First-principles data

* orthorhombic TaNi5 (Cmmm): OFR2 density of states within about 0.2 eV of the Fermi energy 0.828 states/eV per atom
* CdZn5SSe5 (Pm): r2SCAN meta-GGA me* 0.13 m_e
* orthorhombic Sr2CdAu (Amm2): r2SCAN meta-GGA λ 0.331, conduction-electron mean free path at room temperature 8.363 nm
* rhombohedral GeSn9 (R3m): DFT (PBEsol) wavenumber of the lowest-lying optical phonon at the Brillouin zone centre (negative if imaginary) 25.48 cm-1
* hexagonal Ti4GaPb (P-6m2): HSE06 hybrid DFT G_VRH 64.28 GPa, VRH Young's modulus 164.9 GPa, stiffness matrix element C11 221.0 GPa, stiffness matrix element C12 121.9 GPa, stiffness matrix element C13 50.31 GPa, stiffness matrix element C33 252.3 GPa
* trigonal Y3ScC2Te2 (P3m1): DFT (PBEsol) volume per atom 20.6 Å³ per atom
* tetragonal Ti2As (I4/mmm): r2SCAN meta-GGA volume per atom 15.9 Å³ per atom
* tetragonal MoZn2Al (P4/mmm): r2SCAN meta-GGA wavenumber of the lowest-lying optical phonon at the Brillouin zone centre (negative if imaginary) 169.4 cm-1
* orthorhombic In2Ga4AlN7 (Imm2): HSE06 hybrid DFT computed band-gap energy 1.94 eV
* cubic Ti4O (Pm-3m), constrained to the Zr4O lattice: DFT (PBEsol) density of states within about 0.2 eV of the Fermi energy 1.074 states/eV per atom
* orthorhombic NbVPt8 (Cmmm): r2SCAN meta-GGA wavenumber of the lowest-lying optical phonon at the Brillouin zone centre (negative if imaginary) 55.90 cm-1
* orthorhombic AgIn2Sn2 (Fmm2): HSE06 hybrid DFT computed band-gap energy 0.00 eV
* tetragonal Cs2AlCl5 (I4mm): PET-OMAD-S (machine-learned potential) G_VRH 5.22 GPa, VRH Young's modulus 13.54 GPa, stiffness matrix element C11 16.09 GPa, stiffness matrix element C12 6.99 GPa, stiffness matrix element C13 9.19 GPa, stiffness matrix element C33 17.58 GPa
* Na2YSbSe4 (P2/m): r2SCAN meta-GGA computed band-gap energy 1.46 eV
* tetragonal Zr2AuZn (P4mm): WC density of states within about 0.2 eV of the Fermi energy 0.405 states/eV per atom, average Fermi velocity 4.901 10⁵ m/s
* monoclinic Y3LuGa2B2 (Cm): PBEsol+SOC density of states within about 0.4 eV of the Fermi energy 0.732 states/eV per atom
* orthorhombic Ta5TiN6 (Imm2): HSE06 hybrid DFT computed band-gap energy 0.00 eV
* cubic AlP: HSE06 hybrid DFT computed Eg^dir 4.184 eV [observed: smallest direct gap = 3.62 eV (experimental value from Madelung's handbook)]
* PbB2HfS6 (R-3): DFT-LDA formation energy from the elements -0.78 eV atom⁻¹
* Rh2O3(II)-type Ga2O3, under uniaxial strain of +2% in the [001] direction: evGW0@PBEsol computed band-gap energy 4.40 eV [observed: unstrained Ga2O3 (β, C2/m): band gap = 4.8 eV (298 K)]
* TiO3 (R-3m): r2SCAN+SOC density of states within about 0.4 eV of the Fermi energy 0.417 states/eV per atom, largest on-site spin moment 0.660 Bohr magnetons, magnitude of the largest atomic orbital magnetic moment 0.002 Bohr magnetons
* tetragonal NaKSeO4 (I-4): SevenNet-l3i5 (machine-learned potential) G_VRH 5.45 GPa, VRH Young's modulus 15.18 GPa, stiffness matrix element C11 38.91 GPa, stiffness matrix element C12 19.30 GPa, stiffness matrix element C13 18.98 GPa, stiffness matrix element C33 24.81 GPa
* tetragonal MgZn2S2Se (I-4m2): DFT-LDA (remark: without LO-TO splitting) maximum zone-center phonon frequency (no LO-TO splitting) 378 cm-1
* rhombohedral GaAu2Sb (R-3m): r2SCAN meta-GGA crystallographic density Dx 11.67 g/cc, average nearest-neighbor distance 2.715 angstrom, cell parameter a 4.067 angstrom, length of lattice vector c 17.45 angstrom, avg. NN distance at the Ga site (6 neighbors) 2.663 angstrom